orthorhombic ordered Mg$_{0.2}$Hg$_{0.4}$Zn$_{0.4}$Te(100) surface (Imm2, orthorhombic), slab thickness = 6.7 Å by hybrid DFT (HSE06) → theoretical band gap 1.65 eV
tetragonal ordered Rb$_{0.5}$K$_{0.5}$Br$_{0.5}$I$_{0.5}$(110) surface (P4/mmm, tetragonal), slab thickness = 6.9 Å by DFT (r2SCAN) → ionization energy 6.04 eV
rhombohedral Ru$_3$Sn$_2$S$_2$ (R$\bar{3}$m, rhombohedral) by DFT (r2SCAN) → a-axis length 5.634 angstrom, unit-cell edge length c 13.38 angstrom
orthorhombic ZrRh$_2$(100) surface (Pnma, orthorhombic), slab thickness = 11.1 Å by HSEsol (remark: doubtful: it includes the strain energy of another functional's geometry) → surface energy γ 2.39 J/m^2
trigonal HfNb$_2$VN$_4$ (P3m1, trigonal), neutral Hf-on-Nb antisite defect (site 1 of 2), 32-atom supercell, referenced to the pure elements by TM (remark: doubtful: it includes the strain energy of another functional's geometry) → defect formation enthalpy ΔH$_f$ -0.98 eV
orthorhombic ordered Sn$_{0.5}$GeSi$_{1.5}$N$_4$ (Imm2, orthorhombic), substitutional P impurity at the N site (next to 2 Ge and 2 Si), 1/16 substitution by DFT (r2SCAN) → theoretical max. energy gap near E$_F$ 1.084 eV, theoretical HOMO-LUMO energy gap ΔE$_{HL}$ 1.084 eV
cubic FeIr$_3$ (Pm$\bar{3}$m, cubic), substitutional Pb impurity at the Fe site, 1/8 substitution by hybrid DFT (HSE06) → DOS within ~0.4 eV of E$_F$ 0.659 states/eV per atom, spin polarization near the Fermi level 8.49 %, total magnetic moment per cell 28.66 Bohr magnetons, maximum local spin moment 3.685 Bohr magnetons
trigonal ordered AlAs$_{0.25}$Sb$_{0.75}$(11$\bar{2}$0) surface (P3m1, trigonal), slab thickness = 4.3 Å by MACE-MPA-0 (machine-learned potential) → surface energy γ 0.44 J/m^2
Mg4GaSn3 (P4/mmm), neutral Ga-on-Sn antisite (site 1 of 2), 32-atom cell by DFT-PBEsol (remark: doubtful) → DOS within ~0.4 eV of E$_F$ 0.434 states/eV per atom
rhombohedral ordered In$_{0.25}$Al$_{0.75}$As$_{0.75}$Sb$_{0.25}$(11$\bar{2}$0) surface (R3m, rhombohedral), slab thickness = 4.2 Å by hybrid DFT (HSE06) → theoretical band gap 2.38 eV
cubic Nb$_9$Mo$_7$ (Pm$\bar{3}$m, cubic), substitutional Hf impurity at the Nb site (next to 7 Mo and 1 Nb), 1/18 substitution by DFT-PBEsol → DOS within ~0.4 eV of E$_F$ 0.822 states/eV per atom
EuTl3 (Pm-3m) by DFT-PBEsol → a-axis length 4.759 angstrom, crystal density 11.79 g/cm3, average nearest-neighbour interatomic distance 3.365 angstrom, separation of the closest pair of atoms 3.365 angstrom; vs experimental value: a = 4.718 Å (diffraction)
orthorhombic Pd$_2$Se$_3$ (Cmcm, orthorhombic), freestanding sheet, 3 ML by HSEsol → ionization energy 5.53 eV
Y3GeTe2 (C2/m), (010) surface, 6.3 Å film by DFT (r2SCAN) → average nearest-neighbour interatomic distance 2.946 angstrom, distance between the top and bottom atomic planes of the slab 4.368 angstrom, separation of the closest pair of atoms 2.846 angstrom
NbV3O10 (P1) by hybrid DFT (HSE06) (remark: doubtful: it relaxed to a cell whose proportions differ from the given one's by over 8%) → theoretical band gap 3.40 eV
CuAu-ordered copper indium sulfide (P$\bar{4}$m2, tetragonal) by hybrid DFT (HSE06) → E$_{form}$ -0.64 eV/atom; vs experimental value: CuInS2 (I-42d): formation enthalpy -222 kJ/mol (give or take 0.034, from 902 to 1,110 K, by Knudsen-cell mass spectrometry)
monoclinic GdCuS$_2$ (P2$_1$/c, monoclinic) by MACE-MPA-0 (machine-learned potential) → atomic volume 19.2 Å³ per atom; vs experimental value: volume 18.79 Å³/atom (diffraction)
orthorhombic SnTeS$_4$ (Pmn2$_1$, orthorhombic), freestanding sheet, 2 ML by rVV10 → directional harmonic mean hole mass ⟨1/m$_h$*⟩⁻¹ 0.636 m_0
monoclinic Al$_3$PAs$_2$(100) surface (C2, monoclinic), slab thickness = 17.8 Å by DFT (LDA) → theoretical band gap 0.92 eV
monoclinic PtCu$_5$ (Cm, monoclinic), neutral Cu-on-Pt antisite defect, 36 atoms/cell by DFT-PBEsol → DOS within ~0.4 eV of E$_F$ 0.370 states/eV per atom
orthorhombic SrAu$_2$ZnAl (F222, orthorhombic) by DFT-PBEsol → DOS within ~0.4 eV of E$_F$ 0.468 states/eV per atom
Nb5W3 (P4/mmm), neutral W-on-Nb antisite (site 2 of 3), 32-atom cell, Nb-rich by hybrid DFT (HSE06) (remark: doubtful: it includes the strain energy of another functional's geometry) → defect formation enthalpy ΔH$_f$ -0.04 eV
tetragonal ZrPd$_5$Ag$_2$(100) surface (I4/mmm, tetragonal), slab thickness = 8.1 Å by EV93 → DOS within ~0.2 eV of E$_F$ 0.298 states/eV per atom
monoclinic HfSeTe (C2/m, monoclinic), freestanding sheet, 2 ML by HSE06+D3(BJ) → theoretical direct band gap 0.663 eV
tetragonal Ta$_4$Si$_3$ (I4/mmm, tetragonal) by DFT (r2SCAN) → a-axis length 3.380 angstrom, unit-cell edge length c 19.52 angstrom, crystal density 12.03 g/cm3, average nearest-neighbour interatomic distance 2.714 angstrom, mean separation ⟨d⟩ between tantalum and its 10 closest neighbors 2.784 angstrom
hexagonal perovskite NaBa$_3$Ru$_2$O$_9$, substitutional Sb impurity at the Ru site, 1/4 substitution by hybrid DFT (HSE06) (remark: not the ground state) → theoretical max. energy gap near E$_F$ 1.220 eV, theoretical HOMO-LUMO energy gap ΔE$_{HL}$ 0.157 eV, total magnetic moment per cell 7 Bohr magnetons, maximum local spin moment 1.354 Bohr magnetons
Ni6In2C (Fm-3m), (111) surface, 17.3 Å film by DFT (r2SCAN) → average nearest-neighbour interatomic distance 2.059 angstrom, distance between the top and bottom atomic planes of the slab 15.88 angstrom, separation of the closest pair of atoms 1.851 angstrom
CaBi2O4 (Fdd2), (110) surface, 8.2 Å film by HSE12s → theoretical direct band gap 2.637 eV
tetragonal Au$_2$Cu$_2$Sn(100) surface (P4/mbm, tetragonal), slab thickness = 13.8 Å by DFT (r2SCAN) → average nearest-neighbour interatomic distance 2.614 angstrom, distance between the top and bottom atomic planes of the slab 12.30 angstrom, separation of the closest pair of atoms 2.530 angstrom
orthorhombic sodium hydrogen difluoride (Pnnm, orthorhombic), substitutional Mg impurity at the Na site, 1/8 substitution by hybrid DFT (HSE06) (remark: doubtful: it includes the strain energy of another functional's geometry) → substitution energy 2.13 eV
monoclinic ordered InSbSe$_{1.5}$Te$_{1.5}$ (C2/m, monoclinic), freestanding sheet, 2 ML by HSE12 → theoretical direct band gap 1.371 eV
monoclinic Ir$_4$Al$_3$Sn$_3$ (P2/m, monoclinic) by DFT (r2SCAN) → DOS within ~0.4 eV of E$_F$ 0.280 states/eV per atom